DFT results

As measured, unstrained Al4C3 (R-3m) has a highest zone-centre phonon of 864.4 cm⁻¹ (powder, Raman). PBEsol predicts that rhombohedral Al4C3 [R-3m] (-1.5% biaxial strain in the (0001) plane) (remark: without LO-TO splitting) has a top optical phonon of 855 cm-1.
PET-OMat-S (machine-learned potential) gives a two-dimensional (2D) nanosheet of WTaS₄ (remark: without LO-TO splitting) a top optical phonon of 396 cm-1.
SevenNet-0 (machine-learned potential) predicts that Ta₃Cr₂TiC₆ [P3] (remark: without LO-TO splitting) has a top optical phonon of 697 cm-1.
PBE predicts that a sheet of PbCl2 (+1.5% biaxial strain in its plane) (remark: without LO-TO splitting) has a top optical phonon of 169 cm-1.
GFN1-xTB (tight binding) gives SnSi₄C₅ [R3m] (remark: without LO-TO splitting) a top optical phonon of 877 cm-1.
PET-OMAD-S (machine-learned potential) predicts that AgMo [Cmmm] (remark: without LO-TO splitting) has a top optical phonon of 211 cm-1.
MACE-MPA-0 (machine-learned potential) gives ZnMn₅O₈ [F4̄3m] (remark: without LO-TO splitting) a top optical phonon of 503 cm-1.
PBE+D3(BJ) predicts that TiPbBr₆ [R3] (remark: without LO-TO splitting) has a top optical phonon of 233 cm-1.
PBE gives AlBN₂ [P3m1] (remark: without LO-TO splitting) a top optical phonon of 1003 cm-1.
PBEsol predicts that PbSiC2 [P3m1] (remark: without LO-TO splitting) has a top optical phonon of 796 cm-1.
rVV10 gives B₂NP [P6̄m2] (remark: without LO-TO splitting) a top optical phonon of 1322 cm-1.
AM05 predicts that L12 Pt₃Ti [Pm3̄m] ((001) in-plane biaxial strain of -1.2%) (remark: doubtful: the differences between the cells may be largely numerical noise or rounding; without LO-TO splitting) has a top optical phonon of 194 cm-1.
SevenNet-0 (machine-learned potential) predicts that Zn₂GeSiN₄ [Pc] (remark: without LO-TO splitting) has a top optical phonon of 822 cm-1.
CHGNet 0.3.0 (machine-learned potential) gives AuNiCs₂F₆ [Fm3̄m] (remark: without LO-TO splitting) a top optical phonon of 450 cm-1.
PET-OMat-S+D3(BJ) (machine-learned potential) predicts that Mg₂CaAs₂ [P3̄m1] ((0001) in-plane biaxial strain of -0.8%) (remark: without LO-TO splitting) has a top optical phonon of 293 cm-1.
SevenNet-l3i5 (machine-learned potential) predicts that InAl3O6 [Cm] (remark: without LO-TO splitting) has a top optical phonon of 816 cm-1.
MACE-MPA-0 (machine-learned potential) gives SnGeSi₃ [R3m] (remark: without LO-TO splitting) a top optical phonon of 406 cm-1.
LDA predicts that CdI2-type tin diselenide ((0001) in-plane biaxial strain of +2%) (remark: without LO-TO splitting) has a top optical phonon of 233 cm-1.
PET-OMat-S (machine-learned potential) gives FeAuK₂H₆ [P4/mmm] (remark: without LO-TO splitting) a top optical phonon of 1598 cm-1.
MACE-MPA-0 (machine-learned potential) gives CeAsO4 [I41/a] (remark: without LO-TO splitting) a top optical phonon of 693 cm-1.
PET-OMAD-S (machine-learned potential) gives GaIn2PAs2 [P3m1] (remark: without LO-TO splitting) a top optical phonon of 336 cm-1.
GFN1-xTB (tight binding) predicts that NbWS3Se [P3m1] (remark: without LO-TO splitting) has a top optical phonon of 407 cm-1.
SevenNet-l3i5 (machine-learned potential) gives LiCuBr2 [P4/mmm] (remark: without LO-TO splitting) a top optical phonon of 193 cm-1.
LDA predicts that WZrC₂ [R3̄m] (remark: without LO-TO splitting) has a top optical phonon of 686 cm-1.